{"compound": "β-silicon nitride", "system": "O dopant on a N site (ON) (site 2 of 2), 1/16 substitution", "method": "PBEsol", "cell length a [angstrom]": 7.649, "unit cell dimension c [angstrom]": 2.924, "average distance from the impurity site to the 3 nearest atoms [angstrom]": 1.813, "atomic volume change ΔΩ/Ω0 [%]": 0.962}
{"compound": "InGaPAs", "space_group": "R3m", "system": "Si substituting for As (next to 4 Ga), 1 in 8", "method": "r²SCAN", "cell length a [angstrom]": 4.070, "unit cell dimension c [angstrom]": 40.42, "average distance from the impurity site to the 4 nearest atoms [angstrom]": 2.403, "atomic volume change ΔΩ/Ω0 [%]": -0.413}
{"compound": "InSbTe3", "space_group": "R3m", "method": "PBE+D3(BJ)", "cell length a [angstrom]": 4.276, "unit cell dimension c [angstrom]": 29.17, "mass density [g/cc]": 6.680, "average nearest-neighbor distance [angstrom]": 2.985, "mean layer spacing [angstrom]": 9.722}
{"compound": "NaNO2", "space_group": "Imm2", "method": "r²SCAN", "cell length a [angstrom]": 3.457, "b lattice parameter [angstrom]": 5.383, "unit cell dimension c [angstrom]": 5.498, "mass density [g/cc]": 2.240, "average nearest-neighbor distance [angstrom]": 1.555, "shortest nearest-neighbor distance [angstrom]": 1.266, "observed": "a = 3.502, b = 5.379, c = 5.521 Å (30 K, diffraction, on the paper's own axes), density 2.17 g/cm³ (293 K, from specific gravity)"}
{"compound": "gamma-indium monoselenide", "space_group": "R3m", "method": "r2SCAN+D3(BJ)", "cell length a [angstrom]": 4.023, "unit cell dimension c [angstrom]": 25.30, "observed": "a = 4.005, c = 24.96 Å (rhombohedral, X-ray diffraction)"}
{"compound": "orthorhombic vanadium(V) oxide", "space_group": "Pmmn", "method": "PBE+D3(BJ)", "cell length a [angstrom]": 3.551, "b lattice parameter [angstrom]": 11.64, "unit cell dimension c [angstrom]": 4.356, "observed": "a = 3.562 Å (12 K, X-ray powder diffraction, on the paper's own axes)"}
{"compound": "half-Heusler ScPdSb", "method": "PBEsol", "cell length a [angstrom]": 6.288, "mass density [g/cc]": 7.298, "average nearest-neighbor distance [angstrom]": 2.723, "shortest nearest-neighbor distance [angstrom]": 2.723}
{"compound": "ScSi2TaO8", "space_group": "I-4m2", "method": "PBE", "cell length a [angstrom]": 6.549, "unit cell dimension c [angstrom]": 5.958}
{"compound": "ordered In0.5Ga0.5Te", "space_group": "R-3m", "method": "PBEsol", "cell length a [angstrom]": 4.226, "unit cell dimension c [angstrom]": 20.78, "mass density [g/cc]": 6.816, "average nearest-neighbor distance [angstrom]": 2.968, "shortest nearest-neighbor distance [angstrom]": 2.944}
{"compound": "InGaO3", "space_group": "R3c", "method": "LDA", "cell length a [angstrom]": 5.221, "unit cell dimension c [angstrom]": 13.65}
{"compound": "gallium", "space_group": "Cmce", "method": "PBEsol", "cell length a [angstrom]": 4.547, "b lattice parameter [angstrom]": 7.632, "unit cell dimension c [angstrom]": 4.476, "mass density [g/cc]": 5.962, "average nearest-neighbor distance [angstrom]": 2.492, "shortest nearest-neighbor distance [angstrom]": 2.492, "observed": "a = 4.523, b = 7.661, c = 4.524 Å (diffraction, on the paper's own axes), density 5.91 g/cm³ (face-centred orthorhombic, 293 K)"}
{"compound": "NbWTe4", "space_group": "Pmn21", "method": "PBE+D3(BJ)", "cell length a [angstrom]": 3.495, "b lattice parameter [angstrom]": 6.456, "unit cell dimension c [angstrom]": 13.12, "mass density [g/cc]": 8.827, "average nearest-neighbor distance [angstrom]": 2.752, "mean layer spacing [angstrom]": 6.562}
{"compound": "HfZrS2Te2", "system": "sheet", "method": "PBE", "cell length a [angstrom]": 3.809, "b lattice parameter [angstrom]": 6.588, "average nearest-neighbor distance [angstrom]": 2.670, "z_max − z_min of the atomic positions [angstrom]": 3.797, "average distance d_avg from Te to the 3 nearest atoms [angstrom]": 2.904}
{"compound": "Co2NiSi6", "space_group": "P-3m1", "system": "Zn substituting for Si (next to 4 Co), 1 in 24", "method": "PBE", "cell length a [angstrom]": 3.800, "unit cell dimension c [angstrom]": 9.380, "average distance from the impurity site to the 4 nearest atoms [angstrom]": 2.431, "atomic volume change ΔΩ/Ω0 [%]": 0.813}
{"compound": "orthorhombic indium monosulfide", "method": "PBEsol", "cell length a [angstrom]": 4.376, "b lattice parameter [angstrom]": 10.68, "unit cell dimension c [angstrom]": 3.950, "mass density [g/cc]": 5.283, "average nearest-neighbor distance [angstrom]": 2.517, "shortest nearest-neighbor distance [angstrom]": 2.517, "observed": "a = 4.443, b = 10.642, c = 3.94 Å (diffraction, on the paper's own axes), density 5.18 g/cm³"}
{"compound": "Hf6ZrN7", "space_group": "C2/m", "system": "C dopant on a N site (CN) (site 2 of 4), doped with 7.14% carbon", "method": "PBE", "cell length a [angstrom]": 10.19, "b lattice parameter [angstrom]": 4.550, "unit cell dimension c [angstrom]": 7.196, "average distance from the impurity site to the 6 nearest atoms [angstrom]": 2.259, "atomic volume change ΔΩ/Ω0 [%]": 0.542}